Sr₄RhPd (space group C2/c) was studied in r²SCAN, where its atomic volume equals 33.2 Å^3/atom.
As measured, Pb2V5O12 (P2/c) has a volume of 13.11 Å³/atom (diffraction). Pb₂V₅O₁₂ (space group P2/c) was studied in r²SCAN+U, where its atomic volume equals 13.3 Å^3/atom.
Within r²SCAN, TaFe₄Sn (space group F4̄3m) is found to have an atomic volume of 14.0 Å^3/atom.
Within r²SCAN, BaMgAuAl₂ (space group Imm2) is found to have an atomic volume of 24.4 Å^3/atom.
Within r²SCAN, Ac₂Fe₂Ge₂C (space group C2/m) is found to have an atomic volume of 20.8 Å^3/atom.
Ba₂Ag₅Al₃ (space group Ibam) was studied in r²SCAN, where its atomic volume equals 23.8 Å^3/atom.
NaTl2CrF6 (space group Fm-3m) was studied in r²SCAN+U, where its atomic volume equals 14.9 Å^3/atom.
SrLa₂Se₃ (space group P3̄m1) was studied in r²SCAN+rVV10, where its atomic volume equals 28.8 Å^3/atom.
CrRuIr₂ (space group P4/mmm) was studied in r²SCAN, where its atomic volume equals 13.7 Å^3/atom.
Within r²SCAN, Ca₂NiIn₈ (space group P4/mmm) is found to have an atomic volume of 23.7 Å^3/atom.
Within r²SCAN, Zn₃GeF₈ (space group Cm) is found to have an atomic volume of 15.3 Å^3/atom.
Within r²SCAN+rVV10, C₁₄H₁₇NO₃ (space group P1̄) is found to have an atomic volume of 8.6 Å^3/atom.
Within r²SCAN+rVV10, TlCe₂Se₆ (space group Immm) is found to have an atomic volume of 28.3 Å^3/atom.
Within r²SCAN+rVV10, Cs₂PaNpS₄ (space group P2/m) is found to have an atomic volume of 29.4 Å^3/atom.
Within r²SCAN, NaBiF₄ (space group P4/mmm) is found to have an atomic volume of 14.2 Å^3/atom.
Rb3TeF7 (space group P4/mbm) was studied in r²SCAN, where its atomic volume equals 19.4 Å^3/atom.